Simulation summary

compound & symmetry & case & functional & remark & result & expt. \\
\hline
InGa2 & I4/mmm & +1% biaxial strain in the (001) plane & r²SCAN & doubtful: the k-mesh, or the interpolation on it, may be too coarse & E(ε) − E(0) 1.718 meV/atom; average in-plane stress (tensile positive) 1.032 GPa & - \\
trippkeite As2CuO4 & - & - & rev-vdW-DF2 & - & largest local spin magnetic moment μ_spin 0.606 Bohr magnetons & - \\
AgGaLa2 & Fm-3m & - & r2SCAN+rVV10 & - & heat of formation -0.46 eV per atom & - \\
Cu15Pt & P-6m2 & - & EAM (force field) & without LO-TO splitting & top zone-centre optical mode 278 cm⁻¹ & - \\
Co5Ni2PdPt2 & P4/mmm & - & r²SCAN & - & density of states within about 0.2 eV of the Fermi energy 1.001 states/eV per atom; DOS spin polarization near EF -71.76 %; largest local spin magnetic moment μ_spin 2.082 Bohr magnetons & - \\
CuSSc2 & Cmcm & - & PET-OMat-S (machine-learned potential) & - & heat of formation -1.08 eV per atom & - \\
CMgN2 & R-3m & -1.5% biaxial strain in the (11-20) plane & SCAN+rVV10 & - & orientationally averaged effective hole mass (harmonic average) 1.180 m₀ & - \\
Li4CdN2 & C2/m & +2.4% biaxial strain in the (0001) plane, other dimensions held & HSE06 & - & calculated band gap Eg 1.56 eV & - \\
Bi2Se3 & P31c & - & HSE06 & doubtful & orientationally averaged effective hole mass (harmonic average) 0.491 m₀ & Bi2Se3 (R-3m): hole mass = 0.12 m_e \\
In7N2P5 & I-4m2 & - & PET-OMat-S (machine-learned potential) & - & K0 70 GPa & - \\
Pb4Se5Sn & R-3m & - & HSE06 & - & calculated band gap Eg 0.52 eV & - \\
CdCu2S4Sn & P1 & - & WC & doubtful: it includes the strain energy of another functional's geometry & total energy with respect to the I-42m-ordered phase 69.95 meV/atom & - \\
Ca2LaPt2PdGe3 & Amm2 & - & PBEsol & - & θD from elastic constants 263.4 K & - \\
CaO3Zn2 & Immm & - & rigid-ion Morse (force field) & - & Hill-averaged shear modulus GH 60.73 GPa; VRH-averaged elastic modulus E 159.2 GPa; Poisson's ratio (Hill) 0.310; longitudinal sound velocity vl (polycrystalline) 6.365 km/s; isotropic aggregate VS 3.339 km/s; θD from elastic constants 498.2 K & - \\
In3GaS4 & Cm & +2% biaxial strain in the (100) plane, other dimensions held & r2SCAN+D3(BJ) & - & mean NN distance 2.466 Å; minimum first-shell distance around In 2.514 Å; maximum first-shell bond length around indium 2.779 Å & - \\
AlInO2Sr6 & Fm-3m & +1.5% biaxial strain in the (001) plane & r²SCAN & - & density of states within about 0.2 eV of the Fermi energy 0.822 states/eV per atom; E(ε) − E(0) 1.402 meV/atom; average in-plane stress (tensile positive) 0.631 GPa & - \\
Ge2IrTa2 & C2/m & - & r²SCAN & - & heat of formation -0.26 eV per atom & - \\
Ga2HfMgO6 & R3 & - & r2SCAN0 & - & calculated band gap Eg 6.63 eV & - \\
Al3As3Ga3PSb2 & Cm & -1.5% uniaxial strain along [100] & GW (G0W0@r2SCAN) & - & calculated minimum direct energy gap 1.849 eV & - \\
MoO6Sr3 & P21/c & -2% biaxial strain in the (100) plane & r²SCAN & - & CBM effective mass 1.08 m₀ & - \\
CdO4Sn2Zn & Cmmm & - & r²SCAN & - & density 6.860 g/cm^3; mean NN distance 2.185 Å; unit cell dimension a 7.047 Å; lattice parameter b 9.575 Å; lattice constant c 3.438 Å; ⟨dNN⟩ (Sn site, 6-fold coordination) 2.474 Å & - \\
Y4Ag2ZnGa & R-3m & +2.25% shear strain between [1-100] and [11-20] & HSE06 & - & calculated band gap Eg 0.00 eV & - \\
CuK4RbSb2 & R-3m & - & HSE06 & - & calculated band gap Eg 1.40 eV & - \\
TiTa4Re5 & P4/mmm & on the lattice of TiTa4Mn5 & r²SCAN & - & K0 483 GPa & - \\
Ag8BiCa2Sb & P-4m2 & - & r2SCAN+SOC & - & density of states within about 0.4 eV of the Fermi energy 0.331 states/eV per atom & - \\
W2RuCo5 & Amm2 & +3% uniaxial strain along [010], other dimensions held & PBEsol & - & density of states within about 0.2 eV of the Fermi energy 0.933 states/eV per atom; E(ε) − E(0) 16.12 meV/atom; uniaxial stress (tension positive) 14.15 GPa & - \\
Nb2O6Pb & Pmma & - & r²SCAN & - & average volume per atom 14.3 A^3/atom & Nb2O6Pb (R3m): volume = 13.62 Å³/atom (diffraction) \\
GeMg2SiSr2 & P21/m & - & HSE06 & doubtful: it includes the strain energy of another functional's geometry & heat of formation -0.52 eV per atom & - \\
AgRh7 & Fm-3m & -2.4% biaxial strain in the (001) plane & GFN1-xTB (tight binding) & - & E(ε) − E(0) 13.63 meV/atom; average in-plane stress (tensile positive) -6.439 GPa & - \\
RuPt4NiGe4 & Amm2 & - & PBEsol & - & θD from elastic constants 279.2 K & - \\
C6H13ClN2 & Cmc21 & at 3 GPa & r2SCAN+D4 & - & CBM effective mass 1.05 m₀ & - \\
Hg4Mg3Se2Te5 & R3m & - & LDA & doubtful: it includes the strain energy of another functional's geometry & heat of formation -0.49 eV per atom & - \\